Simulation summary

Crystal  Space group  experimental value  Functional  Remark  Energy of formation [eV per atom]
SeTe₂Zr₃  C2/m  -  r2SCAN+D3(BJ)  -  -1.15
CrGa  P213  -  MACE-MPA-0 (machine-learned potential)  not the ground state  0.08
RbCN  Pmmn  RbCN (Fm-3m): formation enthalpy = -117 kJ/mol (298.15 K)  hybrid DFT (HSE06)  -  -0.29
pyrite-type O₂Si  -  O2Si (P3121): formation enthalpy = -910.9 kJ/mol (298 K, Kubaschewski thermochemical tables)  hybrid DFT (HSE06)  doubtful: it includes the strain energy of another functional's geometry  -2.40
GaGe₃Ru₄  R3  -  DFT (PBEsol)  -  -0.31
AlGa₇Te₈  P3m1  -  PET-OMAD-S (machine-learned potential)  doubtful: it includes the strain energy of another functional's geometry  -0.31
U2Hf  P6/mmm  -  PET-OMat-S (machine-learned potential)  -  0.12
Bi₆O₈S  R3̄  -  DFT (PBEsol)  -  -1.17
MoReS₄  P2₁/m  -  PET-OMAD-S (machine-learned potential)  doubtful: it includes the strain energy of another functional's geometry  -0.67
IPdSr₂  P2₁/m  -  MS1  doubtful: it includes the strain energy of another functional's geometry  -0.99
BiLu₂P  P4/nmm  -  SOGGA11  -  -1.07
Cd₅S₈Zn₃  Pm  -  hybrid DFT (HSE06)  -  -0.80